Computed values

1. PbGe (P6_3mc), on the lattice of SnGe: DFT (PBEsol) mean distance to the nearest neighbour 2.644 Å, mean distance from the Pb site to its 4 nearest neighbours 2.646 Å
2. CoNbAl6 (C2/m), on the lattice of TiNbAl6: DFT-LDA mean distance to the nearest neighbour 2.635 Å, mean distance from the Co site to its 12 nearest neighbours 2.754 Å
3. ZrMoNi11 (Imm2): DFT (PBE) lattice constant a 4.642 Å, lattice constant b 8.158 Å, lattice constant c 8.227 Å
4. trigonal Se (P3221), -1.2% biaxial strain in the (10-10) plane: PBE+D3(BJ) volume 24.2 Å³/atom; vs experiment: unstrained Se (P3121): volume 27.26 Å³/atom (diffraction)